{"formula": "EuRu4Sb12", "sg": "Im-3", "xc": "PBE0", "net magnetic moment μ [μB/atom]": 0.41, "experiment": "saturation moment per atom 0.365 μB (filled skutterudite, polycrystal, 2.1 K, saturated above 1 T)"}
{"formula": "RbOs2O6 β-pyrochlore", "xc": "DFT-r2SCAN", "remark": "in its own antiferromagnetic order", "net magnetic moment μ [μB/atom]": 0.00}
{"formula": "pyrite-type NiS2", "sg": "Pa-3", "xc": "optB86b-vdW", "a-axis length [angstrom]": 5.603, "experiment": "a = 5.679 Å (vaesite, pyrite type)"}
{"formula": "scheelite-type NaIO4", "sg": "#88", "xc": "r2SCANh", "calculated E_g (direct) [eV]": 3.74}
{"formula": "monazite-(Nd) (NdPO4)", "xc": "DFT-r2SCAN", "static dielectric constant ε_0": 10.9, "experiment": "static permittivity 10.3 (ceramic, microwave frequency)"}
{"formula": "cubic Ni2TiSn", "sg": "#225", "xc": "r2SCAN+D3", "mean atomic volume [Å3/atom]": 13.7, "experiment": "volume 14.11 Å³/atom (diffraction)"}
{"formula": "monoclinic Hg2SO4", "sg": "#13", "xc": "BEEF-vdW", "formation enthalpy [eV/atom]": -0.88, "experiment": "formation enthalpy -740 kJ/mol, or -1.1 eV/atom (298.15 K, CODATA evaluation of measurements)"}
{"formula": "CuAl2-type Zr2Ni", "xc": "vdW-DF3-opt2", "formation enthalpy [eV/atom]": -0.36, "experiment": "formation enthalpy -112 kJ/mol (powder, calorimetry)"}